Computed values

formula & space group & case & functional & result & measured \\
\hline
monoclinic GaAlO3 & C2/m & - & HSE06 & calculated band gap E$_g$ 5.2 eV & GaAlO3 (alloy, R-3c): band gap = 6.45 eV (film, XPS energy-loss onset) \\
CsMnH$_3$ & R$\bar{3}$m & - & r2SCAN & calculated density 4.04 g cm⁻³; decomposition energy (negative if stable) 27 meV atom⁻¹; cohesive energy per atom 2.36 eV/atom & - \\
Ca$_6$SnO$_8$ & Fm$\bar{3}$m & - & HSE06 & calculated band gap E$_g$ 5.0 eV & - \\
scheelite strontium tungstate & - & - & strained cells' levels (r2SCAN, without spin-orbit coupling) & conduction-band deformation potential 0.9 eV & - \\
ullmannite-type PdSbSe & - & - & PBEsol & total magnetic moment per atom 0.0 μB/atom & - \\
Hf$_2$Nb$_2$C$_3$ & C2/m & - & r2SCAN & ħω_p (r²SCAN) 3.80 eV; r2SCAN square-wire resistivity ρ (w = 8 nm, T = 300 K) 30.2 μΩ-cm; phonon contribution to the resistivity at 77 K (Ziman formula, r2SCAN meta-GGA) 2.09 μΩ-cm; Drude relaxation time at 300 K (r2SCAN) 16.3 fs; phonon-limited (1/ρ)(dρ/dT) at T = 300 K from r2SCAN 0.448 % per K; electrical resistivity anisotropy ratio (max/min) 2.08 & - \\
Ba$_2$S$_3$ & I4$_1$md & - & r2SCAN+U+rVV10 & static k value 13 & - \\
BaGa2As2 & P2/m & (210) surface & r2SCAN & E$_{vac}$ − E$_{VBM}$ 3.4 eV & - \\
lithium lanthanum tungstate & P$\bar{1}$ & - & r2SCANh & calculated band gap E$_g$ 4.9 eV & - \\
UZrIr$_6$ & P4/mmm & - & r2SCAN & shear modulus 163 GPa; Young's modulus E 412 GPa & - \\
Zr$_3$Fe$_4$Ge$_4$ & Immm & - & r2SCAN+DMFT at 600 K with a fixed double counting & daylight transmittance of a 10 nm film of the metal from dynamical mean-field theory 27 %; paramagnetic gap from the DMFT optics calculation 0.0 eV; optical spectral weight ratio SW_DMFT/SW_band (0.5 eV cutoff) 103 %; absorption coefficient at a wavelength of 5000 nm from dynamical mean-field theory 21.1 per μm; DMFT-calculated reflectivity R at λ = 5000 nm 79 %; share of incident solar energy absorbed by a flat surface in DMFT 47.4 % & - \\
1T-tin diselenide & - & - & strained cells' levels (r2SCAN, without spin-orbit coupling) & hole deformation potential 2.8 eV & - \\
Y$_6$TeO$_{12}$ & R$\bar{3}$ & - & r2SCAN & bulk modulus K 154 GPa & - \\
Co$_4$Ni$_3$(0001) slab & P6$_3$/m & - & r2SCAN+rVV10 & electron work function 5.0 eV & - \\
TmMn$_6$Si$_6$(11$\bar{2}$0) slab & P6/mmm & - & r2SCAN & surface formation energy 1.9 J/m2 & - \\
Ga$_2$SbSe$_4$ & P4/nnc & temperature: 900, bands: hse06, carriers: holes, doping: 19 & r2SCAN's bands fitted to HSE06's (with spin-orbit coupling) & bandgap of the input band structure (HSE06 with SOC) 2.30 eV & - \\
Cs$_2$Ag$_2$TiS$_4$ & P4$_2$/mcm & - & Boltzmann transport at a constant relaxation time (r2SCAN's bands fitted to HSE06's, with spin-orbit coupling) & hole conductivity effective mass at p = 10²¹ cm⁻³ and 600 K 1.35 m_0; p-type Seebeck coefficient S (CRTA, p = 10²¹ cm⁻³, T = 600 K) 73 uV/K; n-type power factor anisotropy at 600 K (best-axis peak over worst-axis value at the same doping) 1.2; p-type power factor anisotropy at 600 K (best-axis peak over worst-axis value at the same doping) 16.8; complexity factor N$_v$*K* for n-type doping of 10²¹ carriers/cm³ at 600 K 0.2; N$_v$*K* (p = 10²¹ cm⁻³, T = 600 K) 0.9 & - \\
lithiated spinel LiTiO$_2$ & - & - & r2SCAN+DMFT at 600 K with no U on the anions, paramagnetic, from the conductivity under 0.5 eV & DMFT plasma frequency from the optical conductivity below 0.5 eV 3.02 eV & - \\
Cu2SiTe2Se & Cc & (010) surface & r2SCAN+rVV10 & surface formation energy 0.5 J/m2 & - \\
BiMnO(AsO$_4$) & P$\bar{1}$ & (100) surface plane & r2SCAN+U & E$_{vac}$ − E$_{VBM}$ 4.8 eV & - \\
Li4Mo3O8 & C2 & - & r2SCAN+U, with HSE06's ε∞ & static k value 24 & - \\
huntite-type yttrium gallium borate & - & - & r2SCANh & enthalpy of formation -2.6 eV/atom & - \\
CaCu2SiSeS3 & Cm & - & TASK & calculated band gap E$_g$ 2.5 eV & - \\
Y$_4$Ni$_3$Al & Pmm2 & - & r2SCAN & calculated density 5.46 g cm⁻³; decomposition energy (negative if stable) 58 meV atom⁻¹; cohesive energy per atom 4.62 eV/atom; total DOS at the Fermi energy 0.65 per eV per atom & - \\